DFT results

With r2SCAN+D3(BJ), we obtain for C₃H₆N₈O₆ [P1̄] an a-axis lattice constant of 6.269 Å, a unit-cell edge length c of 10.28 Å, a crystallographic density Dx of 1.848 g/cm³, a mean NN distance of 1.162 Å, a minimum first-shell distance around C of 1.078 Å and a first-shell C bond distance (max.) of 1.420 Å. When C3H6N8O6 (P-1) is measured, a = 6.401, b = 7.644, c = 10.107 Å (single crystal, 298 K, single-crystal X-ray diffraction, on the paper's own axes). Calculations on C₂N₄Si [Pn3̄m] (+3.6% biaxial strain in the (111) plane) with r2SCAN+rVV10 yield a volume of 19.8 A^3/atom. With WC, we obtain for La₂NORh₄Si₄ [P4/mmm] a DOS within ~0.4 eV of EF of 0.400 states/eV per atom. With hybrid DFT (HSE06), we obtain for CuGaSTe [Cc] (+2% biaxial strain in the (001) plane) a first-shell Cu bond distance (max.) of 2.640 Å and an ε⊥ (normal to the (001) plane) of -2.233 %.